Simulation summary

trigonal AgGaS<sub>2</sub> (silver gallium disulfide) [P3m1] (+3% strain applied along the [11-20] axis) was studied in r2SCAN, where its calculated minimum direct band gap equals 1.245 eV. As measured, unstrained AgGaS2 (I-42d) has a band gap of 2.73 eV (direct).
hexagonal CaSb [P6<sub>3</sub>/mmc] (+3% isotropic strain within the (0001) plane) was studied in SG4 (remark: doubtful: the k-mesh, or the interpolation on it, may be too coarse), where its E<sub>strain</sub> equals 15.49 meV atom⁻¹ and its average of the two in-plane principal stresses (tension taken as positive) equals 2.453 GPa.
monoclinic CsVAs<sub>2</sub>Se<sub>7</sub> [C2] was studied in MACE-MPA-0 (machine-learned potential) (remark: without LO-TO splitting), where its highest phonon wavenumber at q = 0 (without LO–TO splitting) equals 260 cm^-1.
Within r2SCAN, cubic PtCu [P2<sub>1</sub>3] is found to have a bulk modulus B of 205 GPa.
Within HSE06, orthorhombic Co<sub>7</sub>Ni<sub>5</sub> [Pmm2] (+2% strain applied along the [001] axis) (remark: doubtful: the cell isn't fully relaxed) is found to have a calculated bandgap of 0.00 eV.
Na2BaBe2F8 [R-3m] was studied in PET-MAD-S 1.6 (machine-learned potential), where its bulk modulus B equals 51 GPa.
orthorhombic CuCrO<sub>4</sub> (cupric chromate) [Cmcm] was studied in r2SCAN, where its spin polarization ratio near the Fermi energy equals -94.97 % and its largest atomic spin magnetic moment equals 0.653 Bohr magnetons.
orthorhombic Pb<sub>2</sub>MgZnS<sub>4</sub> [Pmmm] was studied in SevenNet-0 (machine-learned potential) (remark: without LO-TO splitting), where its highest phonon wavenumber at q = 0 (without LO–TO splitting) equals 271 cm^-1.
Within PBEsol, orthorhombic Co<sub>5</sub>PdAl<sub>6</sub> [Cmmm] is found to have a mean atomic volume of 11.8 Å³ per atom.
rhombohedral ZnSnO<sub>3</sub> (zinc tin trioxide) [R32] was studied in LDA, where its hole effective mass (harmonic mean over directions) equals 1.615 m_e.
Within rVV10, triclinic C<sub>14</sub>H<sub>16</sub>N<sub>2</sub>S<sub>6</sub> [P-1] (at p = 4 GPa) (remark: doubtful: the cell isn't fully relaxed) is found to have a calculated bandgap of 0.94 eV.
FeCo2NiPd [P1] was studied in PBEsol, where its mean atomic volume equals 11.5 Å³ per atom.
Within r2SCAN, Ni3CuO [Pm-3m] is found to have a calculated bandgap of 0.00 eV.
Cd2AlNS2 [Cmc21] (on the lattice of Zn2AlNS2) was studied in GW (G₀W₀@r2SCAN), where its calculated minimum direct band gap equals 3.336 eV.
TlNbOBr4 [C2] was studied in rev-vdW-DF2, where its hole effective mass (harmonic mean over directions) equals 0.574 m_e.
NiAs-type niobium(II) sulfide was studied in HSE06, where its mean atomic volume equals 15.3 Å³ per atom. In experiments on it, the volume is 15.42 Å³/atom (diffraction).